DFT results

When a neutral missing O atom (V_O) (site 1 of 2) in BaSnO3 in Cmmm (-1.2% biaxial (110) strain, 30-atom supercell, elemental reference states) is calculated with GGA-PBEsol (remark: doubtful: it includes the strain energy of another functional's geometry), the formation energy is 3.93 eV. We ran DFT-LDA on In2S3 in R-3c and found that its Hill shear modulus is 26.25 GPa, its modulus of elasticity (Hill average) is 71.47 GPa, its elastic tensor component C11 is 135.3 GPa, its elastic tensor component C12 is 79.00 GPa, its elastic tensor component C13 is 58.09 GPa and its elastic tensor component C33 is 117.9 GPa. When Br substituting for Se (Br_Se) (site 1 of 2) in ordered MgS0.5Se0.5 in P3m1 (1-in-8 replacement) is calculated with r²SCAN, the calculated largest gap near EF is 3.152 eV and the calculated gap between the highest occupied and lowest unoccupied levels is 0.000 eV. We ran PBE+D3(BJ) on a (110)-oriented surface of MgO (6.0-Å-thick slab) and found that its electron affinity is 2.77 eV. When MgO (Fm-3m) is measured, the electron affinity is 1 eV. We ran optB88-vdW on a neutral native Sb interstitial (Sb_i) in Sb2Se2Te in R3m (35-atom supercell) and found that its calculated gap between the highest occupied and lowest unoccupied levels is 0.000 eV. When neutral interstitial H (H_i) in TiTaSi4 in Amm2 (30-atom supercell) is calculated with rev-vdW-DF2, the DOS within ~0.4 eV of EF is 0.426 states/eV per atom. When Mn substituting for Fe (Mn_Fe) (site 3 of 3) in InFe3O6 in R3 (1-in-12 replacement) is calculated with GGA-PBEsol, the unit-cell parameter a is 5.110 Å, the c is 13.82 Å, the mean distance between the dopant and its 6 nearest neighbours is 1.921 Å and the volume change per atom is -0.244 %. When a (11-20)-oriented surface of ferroelectric LiNbO3 in R3c (10.3-Å-thick slab) is calculated with GGA-PBE, the electron affinity is 3.91 eV. When LiNbO3 (R3c) is measured, the electron affinity is 1.5 eV. We ran LAK on Ni substituting for Co in fluorite-type CoSi2 in Fm-3m (1 in 8) and found that its DOS within ~0.4 eV of EF is 0.296 states/eV per atom. When a (11-20)-oriented surface of Zn3S2Se in P3m1 (5.8-Å-thick slab) is calculated with GGA-PBE, the ionization potential is 5.85 eV. When Ru substituting for Mo (Ru_Mo) (6-fold site) in HfMoCN in P3 (1-in-9 replacement) is calculated with r²SCAN (remark: doubtful: it includes the strain energy of another functional's geometry), the energy of substitution is 1.97 eV. We ran PET-OMAD-S (machine-learned potential) on MgZnS2 in R3m and found that its volume per atom is 20.8 Å3/atom. We ran GGA-PBE on a (001)-oriented surface of PdAu2 in I4/mmm (17.8-Å-thick slab) and found that its average distance from each atom to its closest neighbor is 2.838 Å, its geometric slab thickness excluding atomic radii is 15.72 Å and its smallest interatomic separation is 2.832 Å. When a neutral native vanadium interstitial in corundum-type V2O3 in R-3c (40-atom supercell) is calculated with r²SCAN, the DOS within ~0.4 eV of EF is 0.540 states/eV per atom, the spin polarization near the Fermi level is -8.59 %, the M_tot per cell is 0.800 Bohr magnetons and the maximum local spin moment is 1.436 Bohr magnetons. When LuYIr6B3C in P-6m2 is calculated with RPBE, the DOS within ~0.4 eV of EF is 0.359 states/eV per atom. When a neutral Hf vacancy (site 3 of 3) in HfTiN2 in C2 (36-atom cell) is calculated with r²SCAN, the DOS within ~0.4 eV of EF is 0.334 states/eV per atom. When a (001)-oriented surface of B1 NbC (17.9-Å-thick slab) is calculated with GGA-PBE, the E_vac − EF is 3.67 eV. In experiments on NbC (Fm-3m), the work function is 3.8 eV. We ran GGA-PBEsol on a (11-20)-oriented surface of ordered Sc0.5Ga0.5N in P3m1 (6.7-Å-thick slab) and found that its average distance from each atom to its closest neighbor is 1.927 Å, its geometric slab thickness excluding atomic radii is 5.235 Å and its smallest interatomic separation is 1.859 Å. When Cs2AgInCl6 double perovskite is calculated with GGA-PBEsol, the unit-cell parameter a is 10.38 Å, the crystal density is 4.160 g/cm³, the average distance from each atom to its closest neighbor is 2.773 Å and the average distance from Cl to its 2 nearest neighbors is 2.596 Å. Experimentally, it has a = 10.47 Å (cubic double perovskite (elpasolite), 300 K, powder XRD). We ran GGA-PBE on a (001)-oriented surface of CoFe in Imma (7.9-Å-thick slab) and found that its DOS within ~0.2 eV of EF is 0.740 states/eV per atom, its spin polarization near the Fermi level is -63.32 % and its maximum local spin moment is 2.838 Bohr magnetons. When NbWO4 in P2_1/c is calculated with WC, the calculated energy gap is 0.00 eV. We ran GGA-PBE on Se substituting for C in hexagonal WC in P-6m2 (under -3% of biaxial strain in the (0001) plane, 1 in 18) and found that its DOS within ~0.4 eV of EF is 0.116 states/eV per atom. We ran HSE06@PBE on BaPbS2 in R-3m and found that its calculated lowest direct band-gap energy E_dir is 2.470 eV. When a 2D sheet of α-MoCl3 (1L nanosheet) is calculated with rev-vdW-DF2, the energy of cleavage is 0.23 J m⁻².